Simulation summary

1. PbCdO₂ [P4mm], nanosheet, 1 layer: DFT (LDA) (remark: doubtful) electron affinity 2.28 eV
2. zinc-blende CdS, (110) face, 12.4 Å film: DFT-PBEsol electron affinity 4.54 eV; vs experiment: CdS (P63mc): electron affinity 4.5 eV (approximate value)
3. WSSe [Imm2], nanosheet, 1 layer: DFT (LDA) electron affinity 3.97 eV
4. MgHgZn2S4 [P3m1], (11-20) surface, 7.8 Å film: HSE06@PBE electron affinity 3.79 eV
5. 3R-MoS₂, nanosheet, 1 layer: HSE06@PBE (remark: doubtful: the step to a band edge, which was taken from another method's bands, may not hold here) electron affinity 3.67 eV; vs experiment: MoS2 (P63/mmc): electron affinity 4 eV
6. Mg3ZnCd2Te6 [Cm], (010) surface, 6.8 Å film: PBEsol+D3 electron affinity 3.32 eV
7. zinc-blende ZnSe [F-43m], (110) surface, 8.0 Å film: DFT-PBEsol electron affinity 3.79 eV; vs experiment: electron affinity 4.12 eV ((110) face, photoemission ionisation energy minus band gap)
8. CrPS4, sheet: DFT-r2SCAN electron affinity 4.68 eV
9. rock-salt RbH [Fm3̄m], (110) face, 12.6 Å film: PBE+D3(BJ) electron affinity 0.86 eV
10. Al₆SbAs₅ [P31m], (101̄0) face, 12.2 Å film: HSE06@PBE electron affinity 3.62 eV
11. alpha-cristobalite SiO₂, (100) face, 7.6 Å film: DFT-PBEsol electron affinity 2.42 eV; vs experiment: SiO2 (amorphous): electron affinity 0.9 eV (298 K)
12. SnSi₃ [P2/m], (100) face, 17.1 Å film, hydrogen-capped: DFT-PBEsol electron affinity 4.09 eV
13. TiSiO4 [Cmmm], (010) surface, 12.7 Å film: DFT-PBE electron affinity 6.46 eV
14. MgGeO₃ ilmenite, (0001) face, 18.3 Å film: DFT (LDA) electron affinity 2.24 eV
15. ZnTe [F-43m], (110) surface, 4.4 Å film: PBE+D3 electron affinity 3.01 eV; vs experiment: ZnTe (zincblende, F-43m): electron affinity 3.53 eV
16. rutile TiO₂ [P4₂/mnm], (110) face, 9.7 Å film: DFT-r2SCAN electron affinity 5.99 eV; vs experiment: TiO2 (rutile, P42/mnm): electron affinity 4 eV
17. SnZnO₃ [C2/m], (001) face, 5.9 Å film: DFT-PBE electron affinity 5.93 eV
18. orthorhombic Sb2Se3 [Pnma], sheet, 1 layer: DFT (LDA) electron affinity 4.86 eV; vs experiment: Sb2Se3 (Pnma): electron affinity 4.15 eV
19. Bi2Sb2SeTe5 [Pm], sheet, 2 layers: HSE06@PBE (remark: doubtful) electron affinity 4.41 eV
20. Sn₂S₃Se [Cm], nanosheet, 1 layer: PBEsol+D3(BJ) (remark: doubtful) electron affinity 5.23 eV
21. Zn₄Se₂TeS [I4̄2m], (100) face, 8.5 Å film: DFT-PBEsol electron affinity 4.16 eV
22. O'3-NiNaO₂, (100) face, 7.5 Å film: HSE03 (remark: doubtful: this k-mesh is coarse for a metal) electron affinity 5.31 eV
23. Si₃GeC₂O₄ [C2], nanosheet, 1 layer: DFT (LDA) (remark: doubtful) electron affinity 4.79 eV
24. PbYPSe [P4/mmm], (110) face, 8.9 Å film: DFT-PBE electron affinity 3.29 eV